Computed values

At the r2SCAN level, monoclinic NbW4 [C2/m] shows a mass density of 16.94 g/cm3, an energy relative to the most stable decomposition products of 9 meV/atom, a cohesive energy of 7.71 eV per atom and a D(E_F) of 0.37 per eV per atom.
According to r²SCAN+rVV10, cubic Zn3BeSe4 [P-43m] has a K_0 of 71 GPa.
At the r2SCAN level, the (010) surface of V3CSe [Cmcm] shows an E_vac − E_F of 4.57 eV.
At the r2SCAN level, rhombohedral Zr2PTe [R3m] shows an atomic volume of 21.6 Å3/atom.
According to r²SCAN+rVV10, the (10-14) facet of rhombohedral Li2MnBr6 [R-3] has a surface energy σ of 0.22 J m⁻².
At the HSE06 level, Na2BaHg2O4 [P4/nbm] shows a calculated smallest direct gap of 3.25 eV and a calculated electronic band gap E_g with SOC included of 3.18 eV.
At the r2SCAN level, rhombohedral Sb3AsTe6 [R3m] shows a mass density of 6.08 g/cm3, an energy relative to the most stable decomposition products of 10 meV/atom and a cohesive energy of 2.50 eV per atom.
According to r2SCAN, rhombohedral FeCo6 [R-3] has a mass density of 8.88 g/cm3, an energy relative to the most stable decomposition products of 59 meV/atom, a cohesive energy of 4.72 eV per atom and a D(E_F) of 0.73 per eV per atom.
At the r2SCAN level, triclinic Ba12CuRu3O28 [P1] shows a mass density of 5.88 g/cm3, an energy relative to the most stable decomposition products of 191 meV/atom and a cohesive energy of 4.77 eV per atom.
According to the study of a defect (r²SCAN+rVV10, along one configuration coordinate), a Mn substitutional on Se in orthorhombic Te2SeO7 [Pmn21] has a FWHM of the defect emission band at 300 K of 0.68 eV and a HR factor of the defect of 44.7.
At the r2SCAN level, the (101) facet of tetragonal Zr4ZnSi [P4/mcc] shows an E_vac − E_F of 3.49 eV.
Experimentally, Nb5Pd4P4 (I4/m) has a volume of 14.86 Å³/atom (295 K, diffraction). At the PBEsol level, tetragonal Nb5Pd4P4 [I4/m] shows an atomic volume of 14.7 Å3/atom.